When PbCuOS in Pmmm is calculated with PBE, the avg. Fermi velocity vF is 4.626 10⁵ m/s.

When BaSrTi2O6 in Pm is calculated with r²SCAN, the theoretical energy band gap is 2.50 eV. In experiments on Ba0.5Sr0.5TiO3 (alloy, Pm-3m), the optical gap is 3.96 eV (film).

We ran vdW-DF2 on Hf1 Ti3 in Imm2, #44 (+2.4% strain applied along the [100] axis) and found that its volume is 19.5 Å3/atom.

We ran PBE on scandium tantalate (ScTaO₄) in Cmmm, #65 (remark: doubtful) and found that its conduction-band effective mass is 0.85 m₀.

When Mo1 Ti1 in Cmmm, #65 (+1% strain along the [010] axis, no transverse cell relaxation) is calculated with PW91+SOC, the DOS within ~0.2 eV of EF is 1.207 states/eV per atom and the avg. Fermi velocity vF is 4.344 10⁵ m/s.

When Bi1 C2 V1 in P6₃mc, #186 is calculated with r²SCAN+D3(BJ), the formation energy per atom is 0.83 eV per atom.

We ran HSE06 on O6 Sr2 Ti1 Zr1 in I4/m, #87 and found that its theoretical energy band gap is 4.27 eV.

When Ge2 In1 Sc1 Te5 in P3m1, #156 is calculated with rev-vdW-DF2, the formation energy per atom is -0.44 eV per atom.

When As8 Ge3 K4 Na4 Si1 in C2, #5 is calculated with PBE (remark: doubtful: the k-points may have missed a band edge, or a crossing of bands), the conduction-band effective mass is 0.15 m₀.

We ran PBEsol on Ag2NiSn in Pmm2 and found that its formation energy per atom is 0.02 eV per atom.

We ran PBE+D3(BJ) on Bi2 Mn1 Te4 in R3̄m, #166 (-1.5% strain applied along the [112̄0] axis) and found that its c is 40.58 angstrom, its ρ is 7.697 g/cm³, its nearest-neighbor distance averaged over all atoms is 2.964 angstrom, its minimum first-shell distance around Te is 2.872 angstrom, its maximum first-shell Te–neighbour separation r_max is 3.043 angstrom and its average Poisson strain is 0.482 %. Experiment gives unstrained Bi2 Mn1 Te4 (R-3m) a = 4.314, c = 40.741 Å.

When strontium hafnate (SrHfO₃) in Pnma, #62 is calculated with PBE, the theoretical energy band gap is 4.29 eV. In experiments on SrHfO3 (Pnma), the band gap is 6.1 eV (film, spectroscopic ellipsometry).

We ran r²SCAN on TiAs in Fm-3m and found that its polycrystalline P-wave velocity is 6.112 km/s, its transverse acoustic velocity vT in polycrystalline form is 3.467 km/s and its θD^el is 443.7 K.

We ran LDA (VWN) on CdI2-type tin diselenide ((0001) biaxial strain, ε = -2%) and found that its theoretical minimum vertical band gap is 0.981 eV. Experimentally, unstrained SnSe2 (CdI2 type (C6), P-3m1) has a smallest direct gap of 1.62 eV (direct transition, optical absorption).

When In1 N3 Sc2 in Immm, #71 (constrained to the YSc₂N₃ lattice) is calculated with PBE0, the theoretical energy band gap is 2.93 eV.

When tetragonal zirconium dioxide (-2% strain applied along the [110] axis) is calculated with GW (G0W0@PBE), the theoretical energy band gap is 5.52 eV. Experimentally, unstrained ZrO2 (tetragonal, P42/nmc) has a band gap of 5.8 eV.